## cubic Cu3SbS4 (space group I-43m)
r²SCAN results
volume: 17.9 Å³ per atom
experiment: Cu3SbS4 (I-42m): volume = 19.49 Å³/atom (diffraction)

## monoclinic Hf2ZrNbN4 (space group P2/m)
PBE results
electronic density of states near the Fermi level (within about 0.2 eV): 0.368 states/eV per atom

## triclinic YSc2AlN4 (space group P1), P1 ordering, 58% unlike pairs
SCAN results
remark: doubtful: it includes the strain energy of another functional's geometry
E_f: -1.82 eV per atom

## AlB2P3 (space group Cmcm)
rev-vdW-DF2 results
maximum first-shell B–neighbour separation r_max: 1.914 Å

## 2H delafossite AgAlO2, biaxially strained by +1.5% in the (0001) plane
PBE0@PBE results
theoretical minimum direct band gap: 4.978 eV

## monoclinic Li4ZrCO6 (space group C2), in the Li4TiCO6 lattice
r²SCAN results
remark: doubtful
hole effective mass (harmonic mean over directions): 1.915 m₀

## orthorhombic ordered Sn0.5Si0.5O2 (space group Cmmm), in the GeSiO4 lattice
GW (G₀W₀@PBEsol) results
theoretical minimum direct band gap: 6.458 eV

## β-SnSe, [100] axis strained uniaxially by -3%
GLLB-SC results
remark: doubtful
theoretical minimum direct band gap: 0.664 eV
experiment: unstrained SnSe (Pnma): smallest direct gap = 1.3 eV (bulk)

## orthorhombic TiMoCSn (space group Pmm2), at 6 GPa
PBEsol results
length of lattice vector a: 2.950 Å
length of lattice vector b: 2.980 Å
c-axis lattice parameter: 7.456 Å
crystal density: 6.955 g/cm^3
mean nearest-neighbour (NN) spacing: 2.187 Å
d_min(Mo–first shell): 1.956 Å

## tetragonal Ba2NbTiO6 (space group P4/mmm)
r²SCAN results
electronic density of states near the Fermi level (within about 0.2 eV): 0.203 states/eV per atom

## trigonal Sb2AlAs3 (space group P3m1)
HSE03 results
theoretical band gap E_g: 0.00 eV

## trigonal SiC (space group P3m1), [0001] axis strained uniaxially by +1%
r²SCAN results
conduction-band effective mass: 0.35 m₀
experiment: unstrained SiC (α, wurtzite, P63mc): electron mass = 0.6 m_e